First-principles data

At the r²SCAN+rVV10 level, the hafnium nickel silicide Hf$_{2}$NiSi$_{2}$ (Immm) shows an atomic volume of 15.3 Å^3/atom. According to HISS+SOC, the Cu-Ni-Sn compound Cu$_{3}$Ni$_{3}$Sn$_{2}$ (Fmmm) ((100)-plane biaxial strain: -1.5%) has an atomic volume of 13.1 Å^3/atom. At the HISS+SOC level, the Ti-Ru-Al compound TiRuAl$_{4}$ (Cmmm) shows an atomic volume of 18.0 Å^3/atom. At the PBEsol+D3 level, calcium fluoride (CaF$_{2}$) (P4$_{2}$/mnm) shows an atomic volume of 15.4 Å^3/atom. Experimentally, CaF2 (Fm-3m) has a volume of 13.59 Å³/atom (diffraction).